{"compound": "BaSn3S4 (barium tin sulfide)", "space_group": "R3m", "method": "DD-RSH-CAM with spin-orbit coupling", "computed energy by which the lowest direct gap exceeds the band gap with the DD-RSH-CAM functional [eV]": 0.00}
{"compound": "Ti2MgNH", "space_group": "R3m", "method": "r2SCAN", "energy relative to the most stable decomposition products [meV/atom]": 106, "electronic DOS g(E_F) [per eV per atom]": 0.40}
{"compound": "HoLaO2Te", "space_group": "P4/nmm", "system": "temperature: 300", "method": "Boltzmann equation in PET-OMat, on a structure that the potential relaxed and DFT didn't", "directionally averaged lattice contribution to the thermal conductivity at 300 K (MLFF + BTE) [W/m-K]": 7.21, "κ_ph at 300 K along the most thermally conductive direction, from the BTE using a machine learning potential (MLP) [W/m-K]": 9.76, "κ_L along the lowest-κ direction at 300 K (MLIP, BTE) [W/m-K]": 2.12, "lattice thermal conductivity anisotropy ratio κ_max/κ_min at 300 K (BTE, machine-learned potential)": 4.60, "κ_L,avg (300 K, isotopically pure, BTE, MLIP) [W/m-K]": 7.32, "phonon ⟨Γ/ω⟩ at 300 K (MLIP, BTE) [%]": 1.5}
{"compound": "CuI (copper iodide)", "space_group": "R-3m", "experiment": "CuI (γ, F-43m): hole mass 1.4 m_e", "method": "r²SCAN+D4, averaged at 300 K", "average hole effective mass [m_0]": 0.80}
{"compound": "PbSbF5", "space_group": "Imm2", "method": "HSE06", "computed band-gap energy [eV]": 4.07}
{"compound": "Li2HgBr4 (lithium mercury bromide)", "space_group": "P-42m", "method": "PBEsol", "E_form [eV/atom]": -1.06}
{"compound": "Sr-Zn compound SrZn", "space_group": "P6_3/mmc", "method": "r2SCAN", "net spin moment [Bohr magnetons per atom]": 0.00}
{"compound": "SrMg5As4 (strontium magnesium arsenide)", "space_group": "P-3m1", "system": "carriers: electrons", "method": "a calculation of masses (PBEsol's bands fitted to HSE06's, without spin-orbit coupling)", "HSE06 conduction-band effective mass in the light-mass direction [m_0]": 0.28, "HSE06 electron effective mass along the heaviest direction [m_0]": 1.80, "n-type DOS effective mass m_d* at the HSE06 level [m_0]": 1.71, "assured conduction-band density of states effective mass at the HSE06 level [m_0]": 1.71, "HSE06 Fermi surface complexity factor for electrons": 9.3, "assured electron Fermi-surface complexity factor N_v*K* at the HSE06 level": 9.3}
{"compound": "TlCuS (thallium copper sulfide)", "space_group": "P4/nmm", "method": "HSE06", "computed band-gap energy [eV]": 0.66}
{"compound": "Nb-Ni-In compound NbNiIn", "space_group": "F-43m", "method": "r²SCAN+rVV10", "E_form [eV/atom]": -0.18}
{"compound": "LaCo2B2 (lanthanum cobalt boride)", "space_group": "I4/mmm", "experiment": "resistivity 70 μΩ cm (polycrystal, 300 K, DC four-probe)", "method": "r2SCAN", "intrinsic resistivity at 300 K [micro-ohm cm]": 23.4}
{"compound": "Cs-Li-Au-Cd compound CsLiAu2Cd", "space_group": "I-4m2", "method": "r2SCAN", "net spin moment [Bohr magnetons per atom]": 0.00}
{"compound": "LiGa3", "space_group": "I4/mmm", "system": "wavelength: 250, thickness: 10", "method": "PBE, from the optical spectrum", "free-carrier plasma energy [eV]": 7.93}
{"compound": "SbNS2Cl6", "space_group": "Immm", "method": "r²SCAN+rVV10, at 0 K, by one route", "spontaneous polarisation [μC/cm²]": 0.0}
{"compound": "Mg2Li4ON2", "space_group": "R3m", "method": "r²SCAN+rVV10", "net spin moment [Bohr magnetons per atom]": 0.00}
{"compound": "KTaTe2 (potassium tantalum telluride)", "space_group": "P6_3/mmc", "method": "HSE06+D3", "computed minimum direct band gap [eV]": 1.29, "D_calc [g/cm3]": 7.65}
{"compound": "AgI", "space_group": "R3m", "experiment": "AgI (P63mc): band gap 2.8 eV", "method": "HSE06", "computed minimum direct band gap [eV]": 2.02}
{"compound": "SrCaCu4Ga2", "space_group": "R-3m", "method": "r²SCAN+rVV10", "transport spin polarisation P_t (negative for minority spin) [%]": 0.0, "root-mean-square band velocity at E_F [10⁵ m/s]": 7.58, "minimum plasma frequency over all directions [eV]": 2.61, "product of bulk resistivity and electron mean free path [10⁻¹⁶ Ω m²]": 12.4, "ρ × λ (best axis) [10⁻¹⁶ Ω m²]": 9.3, "product of bulk resistivity and mean free path along the least favourable axis [10⁻¹⁶ Ω m²]": 36.0}
{"compound": "Na2BiSb (sodium bismuth antimonide)", "space_group": "Fm-3m", "method": "r2SCAN", "E_form [eV/atom]": -0.28}
{"compound": "LaAu4", "space_group": "I4/mmm", "method": "r2SCAN", "net spin moment [Bohr magnetons per atom]": 0.00}
{"compound": "CuAsTe2", "space_group": "Cm", "method": "HSE06", "net spin moment [Bohr magnetons per atom]": 0.00}
{"compound": "SrLiH2F", "space_group": "P-3m1", "method": "r2SCAN", "E_form [eV/atom]": -1.65}
{"compound": "AsOBr", "space_group": "Pbcm", "method": "HSE06", "computed band-gap energy [eV]": 3.31}
{"compound": "Na2SrCdSb2 (sodium strontium cadmium antimonide)", "space_group": "Pmc2_1", "method": "r2SCAN", "computed minimum direct band gap [eV]": 0.64}
{"compound": "Cs2Ag2TiS4 (cesium silver titanium sulfide)", "space_group": "P4_2/mcm", "method": "r²SCAN+rVV10", "four-phonon scattering fraction for heat-carrying modes at 300 K from the Boltzmann transport equation with r2SCAN [%]": 14, "phonon thermal conductivity κ_ph in the direction where it is highest, from the Boltzmann equation with r2SCAN at 300 K [W/m-K]": 1.09}
{"compound": "Sc-Zr-Ni compound ScZr3Ni2", "space_group": "Fmm2", "system": "wavelength: 633, thickness: 10", "method": "PBEsol", "smallest eigenvalue of the plasma frequency tensor [eV]": 2.31, "ratio of the two largest principal plasma energies (smaller/larger)": 0.91, "power reflection coefficient at 633 nm [%]": 65, "−Re(ε)/Im(ε) at a wavelength of 633 nm": 0.44, "lightness L*": 82, "a* value": 1}
{"compound": "Ti2SnSb3 (titanium tin antimonide)", "space_group": "Fmm2", "method": "r2SCAN", "net spin moment [Bohr magnetons per atom]": 0.00}
{"compound": "ZrIBr", "space_group": "Pnma", "method": "vdW-DF3-opt2", "energy relative to the most stable decomposition products [meV/atom]": 9}
{"compound": "Bi2O3 (bismuth oxide)", "space_group": "C2/c", "experiment": "Bi2O3 (monoclinic, P21/c): formation enthalpy -574 kJ/mol (298 K)", "method": "r²SCAN+rVV10", "E_form [eV/atom]": -1.30}
{"compound": "WLiO2N", "space_group": "Cc", "method": "HSE06", "computed band-gap energy [eV]": 2.84}
{"compound": "CuPt-ordered In0.5Ga0.5P", "method": "r²SCAN+rVV10", "D_calc [g/cm3]": 4.50, "energy relative to the most stable decomposition products [meV/atom]": 41, "E_coh per atom [eV/atom]": 3.59}
{"compound": "KGaH4 (potassium gallium hydride)", "space_group": "Pnma", "method": "r2SCAN", "E_form [eV/atom]": -0.26}